Calculated properties

formula & space group & system & lab value & theory & remark & result \\
\hline
orthorhombic TaCu$_{5}$ & #65 & - & - & DFT-r2SCAN & - & Θ$_{D}$ (elastic) 301.8 K \\
orthorhombic PbZn$_{4}$S$_{4}$Te & #44 & - & - & DFT-HSE06 & - & volume per atom 24 A^3/atom \\
trigonal K$_{2}$PtF$_{6}$ & #164 & - & volume 14.81 Å³/atom (diffraction) & DFT (LDA) & - & volume per atom 13 A^3/atom \\
trigonal Pb$_{5}$CdSeTe$_{5}$ & #156 & (0001) plane strained biaxially by -1.6% & - & SCAN+rVV10 & - & harmonic average of the effective mass of holes over crystal directions 0.174 m0 \\
triclinic NiCO$_{5}$ & #1 & AFM ↑↑↓↓ & - & rVV10 & - & average distance from each atom to its closest neighbor 1.373 Å \\
rhombohedral Ti$_{3}$TaC$_{2}$N$_{2}$ & #166 & (10-10) plane strained biaxially by +0.75% & - & DFT-PBEsol & - & strain perpendicular to the (10-10) plane -0.428 % \\
monoclinic Cs$_{2}$YBiS$_{4}$ & #10 & - & - & DFT-HSE06 & - & theoretical bandgap energy 2.6 eV \\
rhombohedral Nb$_{2}$CoNiSi$_{2}$ & #166 & - & - & DFT-PBEsol & - & ΔH$_{f}$ -0.1 eV per atom \\
LiFeC2O6 & R-3 & - & - & DFT-PBEsol & not the ground state; doubtful & harmonic average of the effective mass of holes over crystal directions 2.772 m0 \\
tetragonal Sc$_{5}$Co$_{4}$Pd & #123 & (001) plane strained biaxially by -3% & - & N12 & doubtful & E$_{strained}$ − E$_{unstrained}$ 19.57 meV per atom \\
Co2Ga3 & P-3m1 & - & - & PBEsol+DMFT & - & largest long-lived d-shell local moment in the paramagnetic state 0.211 μ_B; largest equal-time local magnetic moment of any d shell 1.384 μ_B; m*/m$_{band}$ 1.411 \\
hexagonal Mg$_{4}$Nb$_{2}$O$_{9}$ & #176 & - & - & DFT-PBEsol & - & m$_{e}$* 1.03 m0 \\
monoclinic ZnN$_{6}$ & #5 & (010) plane strained biaxially by +2.4% & - & DFT-r2SCAN & - & harmonic average of the effective mass of holes over crystal directions 1.785 m0; E$_{strained}$ − E$_{unstrained}$ 0.952 meV per atom; mean in-plane normal stress in the tension-positive convention 0.741 GPa \\
orthorhombic BaSn & #63 & - & - & mBEEF & doubtful & density of states within about 0.2 eV of the Fermi energy 0.291 states/eV per atom \\
W3TaS2Se4Te2 & P3m1 & - & - & HSE06+D3(BJ) & - & density of states within about 0.4 eV of the Fermi energy 0.234 states/eV per atom \\
NiFe8Pt3 & P2/m & - & - & HISS & - & density of states within about 0.4 eV of the Fermi energy 0.215 states/eV per atom; spin polarization near the Fermi level -19.30 %; maximum site-projected spin moment 3.454 μ_B \\
rhombohedral PbCdSTe & #160 & (0001) plane strained biaxially by -1.5% & - & DFT-PBEsol & - & theoretical bandgap energy 0.0 eV \\
hexagonal Ta$_{2}$VCo$_{3}$ & #194 & - & - & MACE-MPA-0 (machine-learned potential) & - & volume per atom 13 A^3/atom \\
CaMoO4 & P4/nbm & - & CaMoO4 (tetragonal scheelite, I41/a): band gap 4.5 eV (single crystal, optical absorption) & B3PW91 & - & theoretical bandgap energy 4.8 eV \\
orthorhombic Sr$_{3}$C & #67 & under 1 GPa & - & DFT-r2SCAN & - & volume per atom 34 A^3/atom \\
Nb4AgAlC2 & P-6m2 & - & - & DFT-r2SCAN & - & volume per atom 15 A^3/atom \\
orthorhombic ordered HgSe$_{0.125}$Te$_{0.875}$ & #25 & - & - & DFT-PBEsol & without LO-TO splitting & ω$_{max}$(Γ) 154 cm-1 \\
RbIBr6 & P-1 & - & - & LAK & - & theoretical bandgap energy 2.2 eV \\
tetragonal FeNi$_{5}$Au$_{2}$N$_{2}$ & #139 & - & - & PET-OMat-S (machine-learned potential) & - & arithmetic mean of the Voigt and Reuss shear moduli 62.91 GPa; Young's modulus E in the Hill approximation 169.9 GPa; elastic stiffness constant C$_{11}$ 267.5 GPa; elastic stiffness constant C$_{12}$ 159.3 GPa; elastic stiffness constant C$_{13}$ 141.4 GPa; elastic stiffness constant C$_{33}$ 286.2 GPa \\
monoclinic Cu$_{2}$MgCl$_{4}$ & #5 & - & - & DFT-PBEsol & - & crystal density 3.237 g cm⁻³; average distance from each atom to its closest neighbor 2.302 Å \\
F1 La2 N1 Te1 & C2/m & - & - & PET-MAD-S 1.6 (machine-learned potential) & - & arithmetic mean of the Voigt and Reuss shear moduli 26.61 GPa; Young's modulus E in the Hill approximation 70.09 GPa; ν (Hill average) 0.317; aggregate compressional wave velocity V$_{P}$ 4.004 km/s; aggregate shear-wave velocity V$_{S}$ 2.072 km/s; Θ$_{D}$ (elastic) 241.1 K \\
TlInAl2Po4 & P4/nbm & - & - & DFT-r2SCAN & - & volume per atom 34 A^3/atom \\
monoclinic AuPTe & #8 & -1.2% strain applied along the [010] axis & - & DFT-PBEsol & - & cell length a 7.313 Å; b 3.847 Å; c-axis lattice parameter 4.629 Å; crystal density 9.067 g cm⁻³; average distance from each atom to its closest neighbor 2.480 Å; shortest Au nearest-neighbour distance 2.444 Å \\
kesterite Cu$_{2}$ZnGeTe$_{4}$ & - & +0.5% strain applied along the [001] axis & - & optPBE-vdW & - & volume per atom 29 A^3/atom \\
Ta3MoN2 & P3m1 & - & - & r2SCAN+rVV10 & - & volume per atom 13 A^3/atom \\
wolframite-type MgWO$_{4}$ & - & -1.5% strain applied along the [010] axis & - & DFT-r2SCAN & doubtful & harmonic average of the effective mass of holes over crystal directions 2.382 m0 \\
orthorhombic In$_{3}$P$_{2}$As & #71 & - & - & GFN1-xTB (tight binding) & - & volume per atom 20 A^3/atom \\